Calculated properties

With Boltzmann equation in r2SCAN+rVV10, we obtain for tetragonal Be<sub>9</sub>Sb<sub>2</sub>SiTe<sub>8</sub> (P-4m2) (temperature: 300) a direction-averaged lattice thermal conductivity κ<sub>L</sub> at 300 K from dispersion-corrected r2SCAN of 54.1 W m⁻¹ K⁻¹, a smallest eigenvalue of the κ<sub>L</sub> tensor at 300 K (r2SCAN-BTE) of 35.76 W m⁻¹ K⁻¹, a κ<sub>ph</sub> anisotropy ratio (max/min, 300 K, r2SCAN-BTE) of 1.77 and an average phonon linewidth-to-frequency ratio at 300 K from the Boltzmann transport equation with r2SCAN of 0.21 %.
With Boltzmann equation in r2SCAN+rVV10, we obtain for cubic RaGe<sub>2</sub>Te<sub>3</sub>Se<sub>2</sub> (Fd-3m) (temperature: 300) a direction-averaged lattice thermal conductivity κ<sub>L</sub> at 300 K from dispersion-corrected r2SCAN of 0.34 W m⁻¹ K⁻¹, a smallest eigenvalue of the κ<sub>L</sub> tensor at 300 K (r2SCAN-BTE) of 0.34 W m⁻¹ K⁻¹, a κ<sub>ph</sub> anisotropy ratio (max/min, 300 K, r2SCAN-BTE) of 1.00, an average phonon linewidth-to-frequency ratio at 300 K from the Boltzmann transport equation with r2SCAN of 4.81 % and a proportion of κ<sub>L</sub> due to wave-like phonon tunnelling at 300 K (Boltzmann equation, r2SCAN) of 29.03 %.
With Boltzmann equation in r2SCAN+rVV10, we obtain for rhombohedral BP (boron phosphide) (R3m) (temperature: 300) a direction-averaged lattice thermal conductivity κ<sub>L</sub> at 300 K from dispersion-corrected r2SCAN of 386.7 W m⁻¹ K⁻¹, a smallest eigenvalue of the κ<sub>L</sub> tensor at 300 K (r2SCAN-BTE) of 325.78 W m⁻¹ K⁻¹, a κ<sub>ph</sub> anisotropy ratio (max/min, 300 K, r2SCAN-BTE) of 1.28, an average phonon linewidth-to-frequency ratio at 300 K from the Boltzmann transport equation with r2SCAN of 0.15 % and a proportion of κ<sub>L</sub> due to wave-like phonon tunnelling at 300 K (Boltzmann equation, r2SCAN) of 0.04 %. Experimentally, BP (F-43m) has a thermal conductivity of 350 W/(m K) (300 K).
Calculations on BeGa2SnN4 (I-42m) (temperature: 300) with Boltzmann equation in r2SCAN+rVV10 yield a direction-averaged lattice thermal conductivity κ<sub>L</sub> at 300 K from dispersion-corrected r2SCAN of 53.0 W m⁻¹ K⁻¹, a smallest eigenvalue of the κ<sub>L</sub> tensor at 300 K (r2SCAN-BTE) of 45.67 W m⁻¹ K⁻¹, a κ<sub>ph</sub> anisotropy ratio (max/min, 300 K, r2SCAN-BTE) of 1.24, an average phonon linewidth-to-frequency ratio at 300 K from the Boltzmann transport equation with r2SCAN of 0.35 % and a proportion of κ<sub>L</sub> due to wave-like phonon tunnelling at 300 K (Boltzmann equation, r2SCAN) of 0.28 %.
With Boltzmann equation in r2SCAN+rVV10, we obtain for orthorhombic Cd<sub>2</sub>PI (Pna2<sub>1</sub>) (temperature: 300) a direction-averaged lattice thermal conductivity κ<sub>L</sub> at 300 K from dispersion-corrected r2SCAN of 0.57 W m⁻¹ K⁻¹, a smallest eigenvalue of the κ<sub>L</sub> tensor at 300 K (r2SCAN-BTE) of 0.49 W m⁻¹ K⁻¹, a κ<sub>ph</sub> anisotropy ratio (max/min, 300 K, r2SCAN-BTE) of 1.30, an average phonon linewidth-to-frequency ratio at 300 K from the Boltzmann transport equation with r2SCAN of 5.80 % and a proportion of κ<sub>L</sub> due to wave-like phonon tunnelling at 300 K (Boltzmann equation, r2SCAN) of 24.00 %.
Calculations on MgBeSe2 (I-42d) (temperature: 300) with Boltzmann equation in r2SCAN+rVV10 yield a direction-averaged lattice thermal conductivity κ<sub>L</sub> at 300 K from dispersion-corrected r2SCAN of 18.5 W m⁻¹ K⁻¹, a smallest eigenvalue of the κ<sub>L</sub> tensor at 300 K (r2SCAN-BTE) of 16.98 W m⁻¹ K⁻¹, a κ<sub>ph</sub> anisotropy ratio (max/min, 300 K, r2SCAN-BTE) of 1.14, an average phonon linewidth-to-frequency ratio at 300 K from the Boltzmann transport equation with r2SCAN of 0.59 % and a proportion of κ<sub>L</sub> due to wave-like phonon tunnelling at 300 K (Boltzmann equation, r2SCAN) of 0.80 %.
Calculations on cubic BaGe<sub>2</sub>Te<sub>3</sub>Se<sub>2</sub> (Fd-3m) (temperature: 300) with Boltzmann equation in r2SCAN+rVV10 yield a direction-averaged lattice thermal conductivity κ<sub>L</sub> at 300 K from dispersion-corrected r2SCAN of 0.38 W m⁻¹ K⁻¹, a smallest eigenvalue of the κ<sub>L</sub> tensor at 300 K (r2SCAN-BTE) of 0.38 W m⁻¹ K⁻¹, a κ<sub>ph</sub> anisotropy ratio (max/min, 300 K, r2SCAN-BTE) of 1.00, an average phonon linewidth-to-frequency ratio at 300 K from the Boltzmann transport equation with r2SCAN of 5.54 % and a proportion of κ<sub>L</sub> due to wave-like phonon tunnelling at 300 K (Boltzmann equation, r2SCAN) of 33.64 %.
Calculations on monoclinic Sc<sub>10</sub>O<sub>6</sub>Se<sub>9</sub> (C2/m) (temperature: 300) with Boltzmann equation in r2SCAN+rVV10 yield a direction-averaged lattice thermal conductivity κ<sub>L</sub> at 300 K from dispersion-corrected r2SCAN of 4.29 W m⁻¹ K⁻¹, a smallest eigenvalue of the κ<sub>L</sub> tensor at 300 K (r2SCAN-BTE) of 3.76 W m⁻¹ K⁻¹, a κ<sub>ph</sub> anisotropy ratio (max/min, 300 K, r2SCAN-BTE) of 1.27, a mean relative phonon linewidth at 300 K (dispersion-corrected r2SCAN) of 1.9 % and a proportion of κ<sub>L</sub> due to wave-like phonon tunnelling at 300 K (Boltzmann equation, r2SCAN) of 9.16 %.
Calculations on orthorhombic cesium tantalum vanadium telluride (Cs<sub>6</sub>TaVTe<sub>8</sub>) (Pmn2<sub>1</sub>) (temperature: 300) with Boltzmann equation in r2SCAN+rVV10 yield a direction-averaged lattice thermal conductivity κ<sub>L</sub> at 300 K from dispersion-corrected r2SCAN of 0.18 W m⁻¹ K⁻¹, a smallest eigenvalue of the κ<sub>L</sub> tensor at 300 K (r2SCAN-BTE) of 0.16 W m⁻¹ K⁻¹, a κ<sub>ph</sub> anisotropy ratio (max/min, 300 K, r2SCAN-BTE) of 1.21, an average phonon linewidth-to-frequency ratio at 300 K from the Boltzmann transport equation with r2SCAN of 7.14 % and a proportion of κ<sub>L</sub> due to wave-like phonon tunnelling at 300 K (Boltzmann equation, r2SCAN) of 62.35 %.
With Boltzmann equation in r2SCAN+rVV10, we obtain for hexagonal osmium vanadium sulfide (OsV<sub>2</sub>S<sub>6</sub>) (P6<sub>3</sub>/mcm) (temperature: 300) a direction-averaged lattice thermal conductivity κ<sub>L</sub> at 300 K from dispersion-corrected r2SCAN of 34.6 W m⁻¹ K⁻¹, a smallest eigenvalue of the κ<sub>L</sub> tensor at 300 K (r2SCAN-BTE) of 2.10 W m⁻¹ K⁻¹, a κ<sub>ph</sub> anisotropy ratio (max/min, 300 K, r2SCAN-BTE) of 24.18, an average phonon linewidth-to-frequency ratio at 300 K from the Boltzmann transport equation with r2SCAN of 0.30 % and a proportion of κ<sub>L</sub> due to wave-like phonon tunnelling at 300 K (Boltzmann equation, r2SCAN) of 0.47 %.
With Boltzmann equation in r2SCAN+rVV10, we obtain for hexagonal magnesium hafnium selenide (MgHfSe<sub>2</sub>) (P6<sub>3</sub>/mmc) (temperature: 300) a direction-averaged lattice thermal conductivity κ<sub>L</sub> at 300 K from dispersion-corrected r2SCAN of 10.0 W m⁻¹ K⁻¹, a smallest eigenvalue of the κ<sub>L</sub> tensor at 300 K (r2SCAN-BTE) of 9.75 W m⁻¹ K⁻¹, a κ<sub>ph</sub> anisotropy ratio (max/min, 300 K, r2SCAN-BTE) of 1.08, an average phonon linewidth-to-frequency ratio at 300 K from the Boltzmann transport equation with r2SCAN of 0.81 % and a proportion of κ<sub>L</sub> due to wave-like phonon tunnelling at 300 K (Boltzmann equation, r2SCAN) of 1.69 %.
Calculations on orthorhombic cesium potassium antimonide (CsKSb) (Pnma) (temperature: 300) with Boltzmann equation in r2SCAN+rVV10 yield a direction-averaged lattice thermal conductivity κ<sub>L</sub> at 300 K from dispersion-corrected r2SCAN of 0.35 W m⁻¹ K⁻¹, a smallest eigenvalue of the κ<sub>L</sub> tensor at 300 K (r2SCAN-BTE) of 0.34 W m⁻¹ K⁻¹, a κ<sub>ph</sub> anisotropy ratio (max/min, 300 K, r2SCAN-BTE) of 1.10, an average phonon linewidth-to-frequency ratio at 300 K from the Boltzmann transport equation with r2SCAN of 5.84 % and a proportion of κ<sub>L</sub> due to wave-like phonon tunnelling at 300 K (Boltzmann equation, r2SCAN) of 34.61 %.
Calculations on rhombohedral gallium aluminum antimonide (GaAlSb<sub>2</sub>) (R3m) (temperature: 300) with Boltzmann equation in r2SCAN+rVV10 yield a direction-averaged lattice thermal conductivity κ<sub>L</sub> at 300 K from dispersion-corrected r2SCAN of 40.1 W m⁻¹ K⁻¹, a smallest eigenvalue of the κ<sub>L</sub> tensor at 300 K (r2SCAN-BTE) of 38.04 W m⁻¹ K⁻¹, a κ<sub>ph</sub> anisotropy ratio (max/min, 300 K, r2SCAN-BTE) of 1.08, an average phonon linewidth-to-frequency ratio at 300 K from the Boltzmann transport equation with r2SCAN of 0.39 % and a proportion of κ<sub>L</sub> due to wave-like phonon tunnelling at 300 K (Boltzmann equation, r2SCAN) of 0.13 %.
With Boltzmann equation in r2SCAN+rVV10, we obtain for tetragonal niobium iron tin telluride (Nb<sub>2</sub>Fe<sub>2</sub>SnTe) (P-4m2) (temperature: 300) a direction-averaged lattice thermal conductivity κ<sub>L</sub> at 300 K from dispersion-corrected r2SCAN of 24.5 W m⁻¹ K⁻¹, a smallest eigenvalue of the κ<sub>L</sub> tensor at 300 K (r2SCAN-BTE) of 23.05 W m⁻¹ K⁻¹, a κ<sub>ph</sub> anisotropy ratio (max/min, 300 K, r2SCAN-BTE) of 1.10, an average phonon linewidth-to-frequency ratio at 300 K from the Boltzmann transport equation with r2SCAN of 0.51 % and a proportion of κ<sub>L</sub> due to wave-like phonon tunnelling at 300 K (Boltzmann equation, r2SCAN) of 0.51 %.
With Boltzmann equation in r2SCAN+rVV10, we obtain for SrBeI4 (Pnma) (temperature: 300) a direction-averaged lattice thermal conductivity κ<sub>L</sub> at 300 K from dispersion-corrected r2SCAN of 0.30 W m⁻¹ K⁻¹, a smallest eigenvalue of the κ<sub>L</sub> tensor at 300 K (r2SCAN-BTE) of 0.28 W m⁻¹ K⁻¹, a κ<sub>ph</sub> anisotropy ratio (max/min, 300 K, r2SCAN-BTE) of 1.20, an average phonon linewidth-to-frequency ratio at 300 K from the Boltzmann transport equation with r2SCAN of 7.92 % and a proportion of κ<sub>L</sub> due to wave-like phonon tunnelling at 300 K (Boltzmann equation, r2SCAN) of 45.81 %.
Calculations on Sn3Ge4Si (P-43m) (temperature: 300) with Boltzmann equation in r2SCAN+rVV10 yield a direction-averaged lattice thermal conductivity κ<sub>L</sub> at 300 K from dispersion-corrected r2SCAN of 26.4 W m⁻¹ K⁻¹, a smallest eigenvalue of the κ<sub>L</sub> tensor at 300 K (r2SCAN-BTE) of 26.42 W m⁻¹ K⁻¹, a κ<sub>ph</sub> anisotropy ratio (max/min, 300 K, r2SCAN-BTE) of 1.00, an average phonon linewidth-to-frequency ratio at 300 K from the Boltzmann transport equation with r2SCAN of 0.45 % and a proportion of κ<sub>L</sub> due to wave-like phonon tunnelling at 300 K (Boltzmann equation, r2SCAN) of 0.52 %.